DFT results

Calculations on In3PAsSb (P3m1) with PBE yield a density ρ of 5.153 g/cm³, a mean nearest-neighbor separation of 2.662 angstrom, an a of 4.425 angstrom, a c lattice constant of 10.87 angstrom and an average of the 4 shortest interatomic distances from the In site of 2.715 angstrom. Calculations on Sr2Cr2SiO7 (P2_1) with PBE+U yield a net magnetic moment μ of 0.00 Bohr magnetons per atom. Calculations on HfSiO4 (P-42_1m) (under 10 GPa) with GLLB-SC yield a hole effective mass (harmonic mean over directions) of 2.146 mₑ. With PBE, we obtain for NaNbO3 (R3m) (+3.6% equibiaxial strain in (11-20), other strain components zero) an E(ε) − E(0) of 23.47 meV/atom and a ⟨σ∥⟩ (tension positive) of 7.254 GPa. With PBE, we obtain for Pb2Zn5STe6 (R3m) a mean atomic volume of 32.1 A^3/atom. Calculations on Ni with PBE yield a net magnetic moment μ of 0.67 Bohr magnetons per atom. Measurements on it find a saturation moment per atom of 0.62 μB (ground state). Calculations on BaSrZr2O6 (Pmm2) (ε_[001] = +3%, uniaxial) with MACE-MPA-0 (machine-learned potential) yield a mean atomic volume of 15.4 A^3/atom. Calculations on 2H-CuInO2 (P6_3/mmc) (ε_[0001] = +1%, uniaxial) with PBEsol yield a mean atomic volume of 13.7 A^3/atom. Experiment gives unstrained CuInO2 (R-3m) a volume of 13.60 Å³/atom (diffraction). Calculations on Ge9C (Cm) (+3% equibiaxial strain in (010), other strain components zero) with PBEsol yield a mean nearest-neighbor separation of 2.318 angstrom, a shortest C–X distance (X in the first shell) of 2.050 angstrom and a longest C bond length in the first coordination shell of 2.222 angstrom. Calculations on Ca2CdSnF8 (P4mm) (in the Ca2PbSnF8 lattice) with LDA yield a calculated minimum direct energy gap of 3.026 eV. With MACE-MPA-0 (machine-learned potential), we obtain for Ga3AlN2P2 (Cmm2) a mean atomic volume of 15.7 A^3/atom. With HSE06@PBE, we obtain for InB7N8 (Cmm2) (at 2 GPa) a calculated Eg of 3.84 eV.